First-principles data

Calculations on CuPtPTe₂ in Cmc2₁ with PBEsol yield a lowest optical phonon at the zone centre (negative if imaginary) of 49.62 cm⁻¹.
Calculations on ζ′-SnAu₅ (+3% shear strain between [0001] and [1-100]) with r2SCAN yield a mean distance to the nearest neighbour of 2.911 Å, a shortest distance from Sn to its first shell of neighbours of 2.938 Å and a longest distance from Sn to its first shell of neighbours of 3.012 Å.
Calculations on ZnNi₆Mn in P-6m2 (-2.4% uniaxial strain along [1-100]) with r2SCAN yield a density of states within about 0.2 eV of the Fermi level of 0.654 states/eV per atom, a spin polarisation near the Fermi level of -47.97 %, a largest spin moment on one atom of 3.630 μB and a uniaxial stress, positive in tension of -5.137 GPa.
Calculations on ordered Cd₀.₈₇₅Zn₀.₁₂₅Se₀.₁₂₅Te₀.₈₇₅ in R3m with MACE-MPA-0 (machine-learned potential) (remark: without LO-TO splitting) yield a top optical phonon of 173 cm⁻¹.
With DD-RSH-CAM, we obtain for InB₃N₄ in Amm2 a calculated band gap of 2.07 eV.
With r²SCAN+D3(BJ), we obtain for Ga3SbSe2Te4 in Pm a mean electron mass of 0.39 electron masses.
Calculations on ordered Na₁.₅Rb₀.₅KBi in P3m1 with PET-MAD-S 1.6 (machine-learned potential) yield a lowest optical phonon at the zone centre (negative if imaginary) of 21.01 cm⁻¹.
With r2SCAN, we obtain for SnAu₂Pd₂ in P3m1 a density of 12.75 g/cm³, a mean distance to the nearest neighbour of 2.688 Å, a lattice constant a of 4.463 Å, a lattice constant c of 5.477 Å and a mean distance from the Pd site to its first shell of neighbours of 2.736 Å.
Calculations on ordered Cd₀.₅Hg₀.₅Te₀.₇₅S₀.₂₅ in P1 (-1% uniaxial strain along [001]) with HSE06 yield a longest distance from Te to its first shell of neighbours of 2.852 Å and a mean transverse strain of 0.382 %.
Calculations on GaAuPdBa in R3m with r2SCAN yield an energy of formation of -0.67 eV per atom.
With r²SCAN+D3(BJ), we obtain for Sb₂PTe₃ in Cm (+0.5% uniaxial strain along [001]) (remark: doubtful: the cells may differ in a second way, such as a distortion that only some of them made, so their differences needn't come from the stated change) a density of 6.044 g/cm³, a mean distance to the nearest neighbour of 2.773 Å, a shortest distance from P to its first shell of neighbours of 2.524 Å, a longest distance from P to its first shell of neighbours of 3.582 Å and a mean transverse strain of -0.377 %.
With HSE06, we obtain for Cd₂Mg₂CsAs₃ in Pmmm a transverse speed of sound in a polycrystal of 1.897 km/s and an elastic Debye temperature of 207.4 K.
With PBEsol, we obtain for MnFe5GeGa in Amm2 (+1% uniaxial strain along [010]) a longest distance from Fe to its first shell of neighbours of 2.660 Å and a mean transverse strain of -0.324 %.
Calculations on FeRuNaP₂ in I-4m2 with PET-OMat-S (machine-learned potential) yield a volume of 14.9 Å³ per atom.
With r2SCAN, we obtain for ZnCaOTe in P6₃mc a calculated smallest direct gap of 2.167 eV.
Calculations on HgYSTe in R-3m with r2SCAN yield a density of states within about 0.2 eV of the Fermi level of 0.634 states/eV per atom.
With HSE06, we obtain for lead metaniobate in Pmma (on the lattice of BaNb2O6) a calculated band gap of 3.08 eV.
Calculations on FeNi4Zn3 in P4/mmm (+1% biaxial strain in the (001) plane) with BEEF-vdW yield a volume of 12.2 Å³ per atom.
With rMS-RPBEl, we obtain for Al₃Fe₂ in I4/mmm a volume of 12.4 Å³ per atom.
Calculations on Sc₂CF₂ in R-3m (+2.25% shear strain between [11-20] and [0001]) with HSE06+D3(BJ) yield a calculated band gap of 1.83 eV.
Calculations on PdMn₂Cr in Fm-3m with r2SCAN (remark: doubtful) yield a volume of 15.6 Å³ per atom.
Calculations on 3R-MoS2 in R3m (+3% shear strain between [1-100] and [0001]) with HSE06+D3 yield a calculated smallest direct gap of 2.294 eV, a hole mass (harmonic mean over directions) of 0.711 m_e, an energy relative to the unstrained cell of 0.749 meV/atom and a shear stress of 0.459 GPa. Measurements on unstrained MoS2 (2H, P63/mmc) find a hole mass of 0.8 m_e (in the basal plane, 20 K, ARPES).
With PBEsol, we obtain for MnGe in P213 (-1% biaxial strain in the (111) plane) a lattice constant a of 4.661 Å, a density of 8.367 g/cm³, a mean distance to the nearest neighbour of 2.377 Å, a shortest distance from Ge to its first shell of neighbours of 2.370 Å, a longest distance from Ge to its first shell of neighbours of 2.915 Å and a strain normal to the (111) plane of 0.771 %. In experiments on unstrained MnGe (B20 (FeSi type), P213), a = 4.795 Å (X-ray powder diffraction).
Calculations on ordered Si₀.₅Ge₀.₅ in P6₃mc with r2SCAN yield a calculated band gap of 0.74 eV. Measurements on Si0.5Ge0.5 (alloy, amorphous) find an optical gap of 1.43 eV (film, hydrogenated a-Si,Ge:H, about 50 at.% Ge, magnetron sputtered, Tauc plot).